{"compound": "C4H10O", "space_group": "No. 1", "system": "under 6 GPa", "method": "r2SCAN+D3(BJ)", "remark": "without LO-TO splitting", "highest zone-center phonon frequency [cm⁻¹]": 3252}
{"compound": "Pt3Ni3Ge4", "space_group": "Cm", "method": "MACE-MPA-0 (machine-learned potential)", "remark": "without LO-TO splitting", "highest zone-center phonon frequency [cm⁻¹]": 252}
{"compound": "SnPb4Se2Te3", "space_group": "No. 160", "method": "MACE-MPA-0 (machine-learned potential)", "remark": "without LO-TO splitting", "highest zone-center phonon frequency [cm⁻¹]": 151}
{"compound": "In2SnGeGa2Se6", "space_group": "No. 38", "method": "PET-OMat-S (machine-learned potential)", "remark": "without LO-TO splitting", "highest zone-center phonon frequency [cm⁻¹]": 147}
{"compound": "Sr2MgSO6", "space_group": "Fm-3m", "method": "SevenNet-0 (machine-learned potential)", "remark": "without LO-TO splitting", "highest zone-center phonon frequency [cm⁻¹]": 881}
{"compound": "Cs2AgCuTe2", "space_group": "P-6m2", "method": "DFT (PBEsol)", "remark": "without LO-TO splitting", "highest zone-center phonon frequency [cm⁻¹]": 171}
{"compound": "TiCu5As", "space_group": "P4/mmm", "method": "PET-OMat-S (machine-learned potential)", "remark": "without LO-TO splitting", "highest zone-center phonon frequency [cm⁻¹]": 250}
{"compound": "InPS3", "space_group": "Immm", "method": "DFT (PBEsol)", "remark": "without LO-TO splitting", "highest zone-center phonon frequency [cm⁻¹]": 623}
{"compound": "Cr8N", "space_group": "P42/mnm", "method": "DFT (PBEsol)", "remark": "without LO-TO splitting", "highest zone-center phonon frequency [cm⁻¹]": 747}
{"compound": "Cs2SeI6", "space_group": "No. 225", "method": "DFT (r2SCAN)", "remark": "without LO-TO splitting", "highest zone-center phonon frequency [cm⁻¹]": 175}
{"compound": "Si5C2Ge3", "space_group": "R3m", "method": "MACE-MPA-0 (machine-learned potential)", "remark": "without LO-TO splitting", "highest zone-center phonon frequency [cm⁻¹]": 678}
{"compound": "Au3Pt3Mn2", "space_group": "No. 47", "method": "DFT (PBEsol)", "remark": "without LO-TO splitting", "highest zone-center phonon frequency [cm⁻¹]": 200}
{"compound": "Pb3AlPd2", "space_group": "No. 42", "method": "DFT (PBEsol)", "remark": "without LO-TO splitting", "highest zone-center phonon frequency [cm⁻¹]": 180}
{"compound": "Ti3Br2Cl4", "space_group": "No. 156", "method": "SevenNet-0+D3(BJ) (machine-learned potential)", "remark": "without LO-TO splitting", "highest zone-center phonon frequency [cm⁻¹]": 339}
{"compound": "Ni5Fe2Mn", "space_group": "No. 65", "method": "MEAM (force field)", "remark": "without LO-TO splitting", "highest zone-center phonon frequency [cm⁻¹]": 288}
{"compound": "AgRb3H4", "space_group": "No. 44", "method": "PET-OMat-S (machine-learned potential)", "remark": "without LO-TO splitting", "highest zone-center phonon frequency [cm⁻¹]": 1288}
{"compound": "Zn4Ag5V", "space_group": "No. 123", "method": "PET-OMat-S (machine-learned potential)", "remark": "without LO-TO splitting", "highest zone-center phonon frequency [cm⁻¹]": 209}
{"compound": "GaAu2RuSc4", "space_group": "No. 166", "method": "MACE-MPA-0 (machine-learned potential)", "remark": "without LO-TO splitting", "highest zone-center phonon frequency [cm⁻¹]": 217}
{"compound": "NiMo4Ti5", "space_group": "No. 123", "method": "PET-OMat-S (machine-learned potential)", "remark": "without LO-TO splitting", "highest zone-center phonon frequency [cm⁻¹]": 263}
{"compound": "AgNiTi4", "space_group": "No. 123", "method": "PET-OMat-S (machine-learned potential)", "remark": "without LO-TO splitting", "highest zone-center phonon frequency [cm⁻¹]": 305}
{"compound": "CoAg3", "space_group": "Pm-3m", "method": "AM05", "remark": "without LO-TO splitting", "highest zone-center phonon frequency [cm⁻¹]": 197}
{"compound": "cubic TiH2", "system": "uniaxial strain ∥ [110]: +2%", "method": "DFT (LDA)", "remark": "doubtful: the cells may differ in a second way, such as a distortion that only some of them made, so their differences needn't come from the stated change; without LO-TO splitting", "highest zone-center phonon frequency [cm⁻¹]": 1410}
{"compound": "α-As", "system": "uniaxially strained by +2% along [1-100], zero transverse strain", "method": "DFT (LDA)", "remark": "without LO-TO splitting", "highest zone-center phonon frequency [cm⁻¹]": 232, "experiment": "unstrained As (A7, R-3m): highest zone-centre phonon = 257 cm⁻¹ (A1g mode, approximate, Raman spectroscopy)"}
{"compound": "SnTiPb2O6", "space_group": "No. 123", "method": "MACE-MPA-0 (machine-learned potential)", "remark": "without LO-TO splitting", "highest zone-center phonon frequency [cm⁻¹]": 704}
{"compound": "Ca2KCsAs2", "space_group": "No. 99", "method": "LDA+SOC", "remark": "without LO-TO splitting", "highest zone-center phonon frequency [cm⁻¹]": 230}
{"compound": "NiCo2Sn2", "space_group": "Pmma", "method": "MACE-MPA-0 (machine-learned potential)", "remark": "without LO-TO splitting", "highest zone-center phonon frequency [cm⁻¹]": 256}
{"compound": "CO2", "space_group": "No. 62", "system": "under 2 GPa", "method": "DFT (LDA)", "remark": "without LO-TO splitting", "highest zone-center phonon frequency [cm⁻¹]": 2446, "experiment": "CO2 (alpha-CO2 (cubic), Pa-3): highest zone-centre phonon = 2344 cm⁻¹ (film, 65 K, infrared transmission spectroscopy)"}
{"compound": "Ge3ZnS4", "space_group": "No. 166", "method": "DFT (PBEsol)", "remark": "without LO-TO splitting", "highest zone-center phonon frequency [cm⁻¹]": 267}
{"compound": "Ni5Sc4Y", "space_group": "No. 123", "method": "MACE-MPA-0 (machine-learned potential)", "remark": "without LO-TO splitting", "highest zone-center phonon frequency [cm⁻¹]": 230}
{"compound": "NiTiSi3", "space_group": "No. 65", "method": "DFT (PBEsol)", "remark": "without LO-TO splitting", "highest zone-center phonon frequency [cm⁻¹]": 544}
{"compound": "ordered Ga0.8Al0.2As", "space_group": "No. 82", "system": "+1.5% biaxial strain parallel to (001)", "method": "DFT (PBEsol)", "remark": "without LO-TO splitting", "highest zone-center phonon frequency [cm⁻¹]": 339}
{"compound": "CoAl7MoNb2", "space_group": "No. 8", "method": "PET-OMat-S (machine-learned potential)", "remark": "without LO-TO splitting", "highest zone-center phonon frequency [cm⁻¹]": 383}